Simulation summary

Task: estimate the r2SCAN meta-GGA result for Zn2Cd3S3Se2 (space group Imm2).
Answer: volume per atom 24 Å3/atom

Task: estimate the r2SCAN meta-GGA result for tetragonal Ba2Nb5O9 (space group P4/mmm) (+2% biaxial strain in the (001) plane).
Answer: volume per atom 14 Å3/atom
When unstrained Ba2Nb5O9 (P4/mmm) is measured, the volume is 13.29 Å³/atom (diffraction).

Q: What does HSE06+D3(BJ) give for triclinic C12H4I4O2S4 (space group P-1) (at 3 GPa)?
A: The volume per atom is 14 Å3/atom.
Experiment gives C12H4I4O2S4 (P-1) at ambient pressure a volume of 17.76 Å³/atom (300 K, diffraction).

Q: What does rSCAN give for In3Al3As4Sb2 (space group Cm) (remark: doubtful: it includes the strain energy of another functional's geometry)?
A: The ΔE_f is -0.4 eV atom⁻¹.

Task: estimate the MACE-MPA-0 (machine-learned potential) result for cubic Zr3TiN (space group Pm-3m) (remark: without LO-TO splitting).
Answer: highest phonon wavenumber at q = 0 (without LO–TO splitting) 451 cm⁻¹

Q: What does WC give for orthorhombic In2Ga3As5 (space group Imm2) (+3% biaxial strain in the (001) plane)?
A: The volume per atom is 26 Å3/atom.

Q: What does r2SCAN meta-GGA give for hexagonal HfIr6Ge6 (space group P6/mmm)?
A: The volume per atom is 16 Å3/atom.

Task: estimate the DFT-LDA result for trigonal SnPt2S3Se3 (space group P3m1) (-2.4% biaxial strain in the (0001) plane).
Answer: harmonic mean of the directional hole effective masses 0.573 m₀

Q: What does MACE-MPA-0 (machine-learned potential) give for tetragonal Bi2RuScO6 (space group P4/mmm)?
A: The lowest zone-centre optic mode frequency (negative when imaginary) is -250.6 cm⁻¹.

Q: What does MACE-MPA-0 (machine-learned potential) give for W6PtAl (space group Pm-3)?
A: The modulus of rigidity (Hill average) is 121.8 GPa, the polycrystalline Young's modulus (Hill) is 324.8 GPa, the single-crystal elastic constant C11 is 550.0 GPa, the single-crystal elastic constant C12 is 213.3 GPa, the single-crystal elastic constant C44 is 97.83 GPa and the Poisson's ratio ν_H in the Hill approximation is 0.334.

Task: estimate the HSE06 hybrid DFT result for trigonal CoNi2CuSn4 (space group P3m1).
Answer: theoretical E_g 0.0 eV

Task: estimate the PET-OMat-S (machine-learned potential) result for monoclinic Y3GaSe2 (space group C2/m).
Answer: transverse wave speed c_T in a polycrystalline solid 2.380 km/s and θ_D from the mean sound velocity 270.7 K